Computed values

Fr₂H₂Se in C2/c, monoclinic | r2SCAN | r²SCAN energy gap without spin-orbit interaction: 2.77 eV
C₂H₅N₃S₂ in P2₁, monoclinic | r2SCAN | r²SCAN energy gap without spin-orbit interaction: 2.40 eV
rubidium strontium magnesium chloride Rb₃SrMg₂Cl₉ in P-3m1, trigonal | r2SCAN | r²SCAN energy gap without spin-orbit interaction: 5.73 eV
NaAcTi2O6 in Imm2 | r2SCAN | r²SCAN energy gap without spin-orbit interaction: 2.39 eV
ordered Ge₀.₅Si₀.₅S₂ in I-4, tetragonal | r2SCAN | r²SCAN energy gap without spin-orbit interaction: 2.79 eV
Na2LiBN2 in C2/m | r2SCAN | r²SCAN energy gap without spin-orbit interaction: 2.44 eV
Sc₃BO₆ in Cmc2₁, orthorhombic | r2SCAN | r²SCAN energy gap without spin-orbit interaction: 4.32 eV
Sr2TiO(AsO4)2 in Cc | r2SCAN | r²SCAN energy gap without spin-orbit interaction: 3.53 eV
potassium sodium tin bromide KNa₂Sn₂Br₇ in Imm2, orthorhombic | r2SCAN | r²SCAN energy gap without spin-orbit interaction: 1.24 eV
BiInSnBr6 in P-31c | r2SCAN | r²SCAN energy gap without spin-orbit interaction: 1.72 eV
α-Zn3P2 in P42/nmc | r2SCAN | r²SCAN energy gap without spin-orbit interaction: 0.68 eV; vs lab value: band gap 1.5 eV (300 K, direct)
WO3 in Im-3 | r2SCAN | r²SCAN energy gap without spin-orbit interaction: 1.28 eV; vs lab value: WO3 (monoclinic, P21/c): band gap 2.8 eV
rubidium tungsten oxide Rb₂WO₄ in C2/m, monoclinic | r2SCAN | r²SCAN energy gap without spin-orbit interaction: 5.22 eV
calcium lanthanum selenide CaLa₂Se₄ in P2/m, monoclinic | r2SCAN | r²SCAN energy gap without spin-orbit interaction: 1.65 eV
AlZn₂AsO₆ in C2/c, monoclinic | r2SCAN | r²SCAN energy gap without spin-orbit interaction: 3.08 eV
GeO₂ in I4₁/amd, tetragonal | r2SCAN | r²SCAN energy gap without spin-orbit interaction: 3.29 eV; vs lab value: GeO2 (rutile, P42/mnm): band gap 4.68 eV (10 K, optical absorption)
C18H18N8Pd in P-1 | r2SCAN | r²SCAN energy gap without spin-orbit interaction: 2.45 eV
strontium titanium oxide SrTi₂O₅ in C2, monoclinic | r2SCAN | r²SCAN energy gap without spin-orbit interaction: 2.45 eV
rubidium sodium thallium bromide RbNaTl₂Br₄ in P2/m, monoclinic | r2SCAN | r²SCAN energy gap without spin-orbit interaction: 3.29 eV
Sn₂P₂Se₆ in Pc, monoclinic | r2SCAN | r²SCAN energy gap without spin-orbit interaction: 1.65 eV; vs lab value: band gap 2.0 eV (77 K)
CaSrAsBr in R3m, rhombohedral | r2SCAN | r²SCAN energy gap without spin-orbit interaction: 1.73 eV
C₁₀H₁₉Br₂N₃ in P2₁, monoclinic | r2SCAN | r²SCAN energy gap without spin-orbit interaction: 3.32 eV
C₃H₂AgN₃O₃ in P2₁/c, monoclinic | r2SCAN | r²SCAN energy gap without spin-orbit interaction: 2.54 eV
ZrS₂I₂ in P-1, triclinic | r2SCAN | r²SCAN energy gap without spin-orbit interaction: 1.47 eV
Al2Mo3O12 in Pbcn | r2SCAN | r²SCAN energy gap without spin-orbit interaction: 4.22 eV
intermetallic CsRbMgPb in Ama2, orthorhombic | r2SCAN | r²SCAN energy gap without spin-orbit interaction: 0.24 eV
zirconolite-2M (Ti₂ZrCaO₇) | r2SCAN | r²SCAN energy gap without spin-orbit interaction: 3.40 eV
AlCsSi₃O₈ in P-1, triclinic | r2SCAN | r²SCAN energy gap without spin-orbit interaction: 5.74 eV
K2TiBr4Cl2 in C2/m | r2SCAN | r²SCAN energy gap without spin-orbit interaction: 1.74 eV
Rb₄U₃O₁₆As₂ in P2₁/m, monoclinic | r2SCAN | r²SCAN energy gap without spin-orbit interaction: 2.27 eV
Bi₂GeO₅ in Cm, monoclinic | r2SCAN | r²SCAN energy gap without spin-orbit interaction: 2.41 eV; vs lab value: Bi2GeO5 (orthorhombic, Cmc21): optical gap 3.35 eV (powder, nanostructure, from absorption edge near 370 nm, nanosheet microflowers, UV-vis diffuse reflectance)
Na₂VO₆P in P2₁/c, monoclinic | r2SCAN | r²SCAN energy gap without spin-orbit interaction: 3.65 eV